Within DSH+SOC, LaInF6 (space group Fm-3m) (+2% biaxial strain in the (001) plane, other dimensions held) is found to have a theoretical E_gap of 12.1 eV. Within GW (G0W0@HSE06), LiHfPtTl (space group F-43m, No. 216) is found to have a theoretical E_gap of 1.4 eV. Within DFT-LDA, Sr2ZnO3 (space group Pnma, No. 62) is found to have a theoretical E_gap of 2.6 eV. Sr2Ca4TeSe5 (space group C2, No. 5) was studied in DFT-LDA, where its theoretical E_gap equals 1.8 eV. Within SCAN+rVV10, CaGe4O9 (space group C2) (-0.5% biaxial strain in the (010) plane) is found to have a theoretical E_gap of 3.8 eV. In the lab, Ni3Sn (P63/mmc) shows a band gap of 0 eV (a metal, no gap). L12 Ni3Sn (space group Pm-3m) was studied in r2SCAN+rVV10, where its theoretical E_gap equals 0.0 eV. PbGeP2 (space group I-42d, No. 122) was studied in r2SCAN-L, where its theoretical E_gap equals 0.2 eV. Within evGW0@r2SCAN, TiSn3S6Se2 (space group C2/m) is found to have a theoretical E_gap of 1.2 eV. Within HSE, BaCaF2 (space group R-3m, No. 166) (+1.6% uniaxial strain along [11-20], other dimensions held) is found to have a theoretical E_gap of 0.0 eV. Ir5Pt (space group Cmmm, No. 65) (-1% biaxial strain in the (001) plane) was studied in HSE12s, where its theoretical E_gap equals 0.0 eV. Ta4Mo3 (space group R-3m, No. 166) was studied in HSE, where its theoretical E_gap equals 0.0 eV. Ti4IrAg (space group P4/mmm, No. 123) (at 4 GPa) was studied in HSE, where its theoretical E_gap equals 0.0 eV. Rb2Sb2STe3 (space group P1, No. 1) was studied in HSE, where its theoretical E_gap equals 1.8 eV. rhenium ditelluride (space group P-6m2, No. 187) was studied in HSE, where its theoretical E_gap equals 0.0 eV. As measured, unstrained YCuO2 (phase not stated) has an optical gap of 3.5 eV. Within GGA-PBEsol, delafossite YCuO2 (space group R-3m, No. 166) (+2% uniaxial strain along [11-20]) is found to have a theoretical E_gap of 2.5 eV. Sr4AsBiO (space group I4mm, No. 107) was studied in HISS, where its theoretical E_gap equals 1.9 eV.